According to r2SCAN meta-GGA, Y2S2Te (I4/mmm) has an onset of strong absorption (10 per μm) of 2.098 eV, a reflectance at 589 nm of 30.31 %, a refractive index at 589 nm of 3.376, an extinction coefficient at 589 nm of 0.475, a refractive index at 193 nm of 1.519 and an extinction coefficient at 193 nm of 1.644.
As measured, PbO (Pbcm) has a refractive index of 2.61 (mineral optics). At the AK13 level, beta-PbO (Pbcm) shows an onset of strong absorption (10 per μm) of 3.521 eV, a reflectance at 589 nm of 18.01 %, a refractive index at 589 nm of 2.474, an extinction coefficient at 589 nm of 0.000, a refractive index at 193 nm of 2.060 and an extinction coefficient at 193 nm of 1.433.